Calculated properties

We ran rVV10 on MoS8W3 (space group P-6m2) (keeping the W3MoSe8 lattice) and found that its calculated direct band gap is 0.995 eV. Measurements on Mo0.25W0.75S2 (alloy, P63/mmc) find a band gap of 2.27 eV (1 layer, 300 K, scanning tunnelling spectroscopy).
When Al2GaGeSr2 (space group Pmm2) (-0.75% equibiaxial strain in (100)) is calculated with DFT (PBEsol), the mean atomic volume is 25.3 Å³ per atom.
When Ba2MnMoSe6 (space group I4/m) is calculated with DFT (PBEsol) (remark: not the ground state; doubtful), the density ρ is 6.082 g/cm³, the average nearest-neighbour interatomic distance is 2.624 Å, the a-axis lattice constant is 6.547 Å, the lattice constant c is 11.46 Å and the mean bond length between the Mn site and its 4 nearest neighbours is 2.395 Å.
We ran PBE+U on Co3F7Na (space group C2/c) and found that its formation energy is -2.42 eV per atom.
We ran PET-OMAD-S (machine-learned potential) on GePbSiSn (space group Pmm2) (-3% equibiaxial strain in (001)) and found that its total energy per atom referenced to zero strain is 11.46 meV per atom and its mean in-plane stress (negative in compression) is -2.178 GPa.
When cubic BaO3Zr (space group Pm-3m) (uniaxially strained by -1.2% along [111]) is calculated with rigid-ion Morse (force field) (remark: without LO-TO splitting), the top zone-centre optical mode is 827 cm⁻¹. In the lab, unstrained BaO3Zr (cubic perovskite, Pm-3m) shows a highest zone-centre phonon of 516 cm⁻¹ (single crystal, infrared reflectivity with Kramers-Kronig analysis).
We ran DFT (PBE) on Cu3In3TiV (space group P4mm) and found that its electronic DOS in a window of about ±0.2 eV centered on the Fermi energy is 0.730 states/eV per atom.
When CdHgZnS3 (space group P3m1) is calculated with DFT (PBEsol), the bulk modulus B0 is 65 GPa.
We ran DFT (PBE) on EuPbTe2 (space group R-3m) and found that its magnetic moment per atom is 1.75 Bohr magnetons per atom.
We ran PBE0@PBE on wurtzite AlAs (space group P63mc) and found that its calculated direct band gap is 3.142 eV. When AlAs (F-43m) is measured, the smallest direct gap is 3.1 eV (0 K, at zone centre).
When CrGa6LaSc (space group F-43m) (keeping the SmLaCrGa6 lattice) is calculated with DFT (PBE), the electronic DOS in a window of about ±0.2 eV centered on the Fermi energy is 0.476 states/eV per atom, the spin polarisation near the Fermi level is 26.03 % and the maximum local spin moment is 2.314 Bohr magnetons.
We ran DFT (r2SCAN) on Mg2N4SiSn (space group C2) (+2.4% equibiaxial strain in (001)) and found that its me* is 0.27 m_0.
We ran PET-OMat-S (machine-learned potential) on AlGaInO6Sc (space group Cm) (uniaxially strained by -1.5% along [010]) and found that its mean atomic volume is 11.7 Å³ per atom.
We ran WC on SrTiO3 (space group Amm2) (remark: doubtful: it includes the strain energy of another functional's geometry) and found that its total-energy difference E − E_R3m is -1.12 meV per atom.
We ran DFT (LDA) on AsInLa (space group I41md) and found that its electronic DOS in a window of about ±0.2 eV centered on the Fermi energy is 0.412 states/eV per atom.
We ran vdW-DF-cx on PbSnI6 (space group R3) (+1.5% shear strain between [1-100] and [0001]) and found that its calculated direct band gap is 0.646 eV.